PBE+D3(BJ) predicts that WTiSSe3 (space group P3m1, No. 156) (-4.5% (0001) biaxial strain, out-of-plane dimension fixed) has a D(E) averaged from about 0.2 eV below to about 0.2 eV above EF of 0.308 states/eV per atom, an E_strain of 53.21 meV atom⁻¹ and a mean in-plane stress σ∥ (positive = tensile) of -9.931 GPa.
PBEsol gives Zr2MoN3 (space group I4/mmm, No. 139) a formation energy of -1.42 eV per atom.
PET-OMat-S (machine-learned potential) predicts that Mn2CoNi (space group Pmmm) (at 4 GPa) has a V/N of 10.4 Å^3/atom.
HSE06@PBE predicts that Cd5ZnS5Se (space group P2) (-1.5% uniaxial strain along [001]) has a calculated minimum vertical band gap of 1.971 eV.
PBEsol gives MgCuO2 (space group R-3m) a magnetic moment per atom of 0.00 μB/atom.
HSE06 predicts that a freestanding sheet of Hf2S3Se has a conduction band minimum below the vacuum level of 4.88 eV.
r²SCAN gives NaGa4 (space group I4/mmm, No. 139) a V/N of 19.8 Å^3/atom. When it is measured, the volume is 19.96 Å³/atom (diffraction).
MACE-MPA-0+D3(BJ) (machine-learned potential) predicts that AlB5N6 (space group R32) (+1% biaxial strain in the (0001) plane) has an E_strain of 5.145 meV atom⁻¹ and a mean in-plane stress σ∥ (positive = tensile) of 8.657 GPa.
PBE predicts that GeZnSSe (space group Pmm2, No. 25) has a density of 4.872 g/cc, a mean nearest-neighbour distance of 2.481 Å, a cell parameter a of 3.910 Å, a cell length b of 5.200 Å, a lattice parameter c of 4.175 Å and a mean bond length between the Ge site and its 6 nearest neighbours of 2.783 Å.
PBEsol predicts that HfTa2Nb2N5 (space group R-3m, No. 166) has a V/N of 10.6 Å^3/atom.
MACE-MPA-0 (machine-learned potential) predicts that SrHfCo2Ga10 (space group Pmmm, No. 47) has a formation energy of -0.33 eV per atom.
EAM (force field) gives NiAg (space group R-3m) (+1% biaxial strain in the (11-20) plane) an E_strain of 1.717 meV atom⁻¹ and a mean in-plane stress σ∥ (positive = tensile) of 1.896 GPa.